Calculated properties

- CuPt-ordered GaAlAs<sub>2</sub>, +1.5% strain applied along the [0001] axis: GGA-PBE average volume per atom 24 Å³/atom
- Cs<sub>2</sub>NaYCl<sub>6</sub> (#123), at p = 8 GPa: PET-OMat-S (machine-learned potential) average volume per atom 26 Å³/atom; vs experiment: Cs2NaYCl6 (Fm-3m) at ambient pressure: volume = 30.97 Å³/atom (diffraction)
- HfZrSnS<sub>6</sub> (#156), at p = 8 GPa: GGA-PBE average volume per atom 20 Å³/atom
- GaAlN<sub>2</sub> (#160), R3m ordered phase, 38% dissimilar pairs: r²SCAN average volume per atom 11 Å³/atom
- Y3In3AlGaN8 (Cm), +1.2% uniaxial strain along [001]: LDA average volume per atom 12 Å³/atom
- Pb<sub>4</sub>C<sub>3</sub>Ge (#215): GGA-PBE average volume per atom 23 Å³/atom
- Ag<sub>2</sub>S (#63), +1.2% biaxial strain parallel to (100): GGA-PBE average volume per atom 21 Å³/atom; vs experiment: unstrained Ag2S (P21/c): volume = 17.97 Å³/atom (diffraction)
- wurtzite GaSb: PET-OMat-S (machine-learned potential) average volume per atom 30 Å³/atom
- Zn<sub>2</sub>STe (#156): GGA-PBEsol average volume per atom 23 Å³/atom
- 1T-TiS<sub>2</sub>, +2% biaxial strain parallel to (0001): LDA average volume per atom 18 Å³/atom; vs experiment: unstrained TiS2 (P-3m1): volume = 18.96 Å³/atom (diffraction)
- NbWGe<sub>2</sub>Si<sub>2</sub> (#8), -1% biaxial strain parallel to (001): SevenNet-l3i5 (machine-learned potential) average volume per atom 15 Å³/atom
- NbNiAl<sub>2</sub> (#225), at p = 4.5 GPa: RPBE average volume per atom 14 Å³/atom
- LiGaCl4 (C2/m): PBE+D3(BJ) average volume per atom 21 Å³/atom
- Cd4HgSe5 (P3m1), P3m1 order with 10% unlike pairs: Stillinger-Weber (force field) average volume per atom 28 Å³/atom
- Hg<sub>3</sub>ZnS<sub>2</sub>Se<sub>2</sub> (#156): MACE-MPA-0 (machine-learned potential) average volume per atom 27 Å³/atom
- half-Heusler CePdBi: SevenNet-l3i5 (machine-learned potential) average volume per atom 27 Å³/atom